First-principles data

crystal; symmetry; system; experimental value; method; remark; result
NiNb2O6; Pbcn; -; -; r²SCAN+U; the magnetic order is undecided; magnetic moment 0.22 μB per atom
Ag3Ba4Si20; P-43n; -; -; r2SCAN; -; V/N 21.1 Å³/atom
Cu31TlO48; R3; -; -; r²SCAN+U; -; "ρ 6.39 g/cm^3; ΔE vs. competing phases 178 meV/atom"
HgSi6O12; Cmc21; -; -; r2SCAN; -; magnetic moment 0.00 μB per atom
ZrTaN3; P63cm; -; -; r2SCAN; -; "modulus of elasticity in shear 94.3 GPa; Young's modulus 249 GPa"
NiTaSi; F-43m; -; -; r2SCAN; -; "ρ 9.97 g/cm^3; ΔE vs. competing phases 351 meV/atom; atomization energy per atom 6.12 eV per atom; N(E_F) 0.73 per eV per atom"
LiBeVO4; I-4; -; -; r²SCAN+U; -; V/N 11.0 Å³/atom
IrOsSbTeSeS; Pc; -; -; r²SCAN+rVV10; -; "modulus of elasticity in shear 102 GPa; Young's modulus 251 GPa"
(001) Ni4KGe3 surface; P4/mmm; -; -; RPBE; -; E_ad of H using RPBE -0.05 eV
Mn2Co4Cu3KO12; P321; -; -; r²SCAN+U; the magnetic order is undecided; magnetic moment 0.27 μB per atom
aluminum monotelluride; C2/m; -; -; r2SCAN; -; r2SCAN high-frequency relative permittivity 7.08
ordered Sc2Te0.5S2.5; C2; -; -; a fit to the RPA's screening (on r²SCAN's bands); -; inverse screening length μ 1.27 Å⁻¹
AgF3; P6122; -; -; r2SCAN; -; magnetic moment 0.00 μB per atom
bismuth ruthenate pyrochlore; -; -; -; PBEsol; -; "modulus of elasticity in shear 100 GPa; Young's modulus 256 GPa"
TiLaBaN3; P21/c; -; -; r2SCAN; -; V/N 17.8 Å³/atom
ordered Ba0.75Sr0.25O; Pm-3m; -; -; r2SCAN; -; "ρ 5.74 g/cm^3; ΔE vs. competing phases 36 meV/atom; atomization energy per atom 5.19 eV per atom"
NbO5As; P4/n; neutral oxygen-site vacancy (V_{O}), O-rich growth conditions; -; HSE06; -; formation energy E_f 2.44 eV
Nb4Ba2O7; I4/mmm; -; -; PBEsol; -; magnetic moment 0.00 μB per atom
Ca3CdZnAs2S2; R-3m; -; -; r²SCAN+rVV10; -; V/N 22.6 Å³/atom
(11-22) Mo3ScN6 surface; P6322; -; -; r2SCAN; -; surface formation energy 1.02 J/m²
(010) Ta8Cu9O24 surface; C2/m; -; -; r2SCAN; -; surface formation energy 0.90 J/m²
Al4GaPd4; R-3m; -; -; PBEsol; -; "ρ 7.39 g/cm^3; ΔE vs. competing phases 44 meV/atom; N(E_F) 0.24 per eV per atom"
SrSeO4; Ia-3d; -; -; PBEsol; -; magnetic moment 0.00 μB per atom
ZnMgCuTe3; C2/m; -; -; r²SCAN+rVV10; -; formation enthalpy -0.42 eV per atom
Y8WMo7O24; P1; gap: HSE06, wavelength: 589, thickness: 500; -; r²SCAN+U with independent particles and HSE06's gap, where absorption reaches 1 per μm; 0.32 eV above the gap; optical absorption edge taken at α = 1 μm⁻¹ 2.53 eV
CuSbF6; R-3; -; -; r2SCAN; -; compression modulus 10 GPa
Ag2BaSiS4; I222; -; -; r²SCAN+rVV10; -; V/N 22.6 Å³/atom
Sb2O3; Pccn; -; formation enthalpy = -708.7 kJ/mol (298 K, assessed thermochemical value); r²SCAN+rVV10; -; formation enthalpy -1.45 eV per atom
Ga5Bi3O12; Ia-3d; -; -; r2SCAN; with most of the surface rearranged; "surface energy weighted by Wulff facet area fractions 1.03 J/m²; flatness of the equilibrium crystal habit 1; Wulff shape elongation 1; Wulff shape sphericity Ψ 0.95; formation energy of a 5-nanometer particle -1.681 eV per atom"
Tl2Si2O7; C2/m; -; -; r²SCAN with spin-orbit coupling; -; "Rashba contribution to the spin texture at the conduction band edge (r2SCAN) 0.00 %; valley splitting at the valence band maximum (r2SCAN) 0.000 meV"
(112) RuZnN2 surface; I-42d; -; -; r2SCAN; -; surface formation energy 1.11 J/m²
Y7SbI24; R3; -; -; r²SCAN+rVV10; -; "modulus of elasticity in shear 7 GPa; Young's modulus 19 GPa"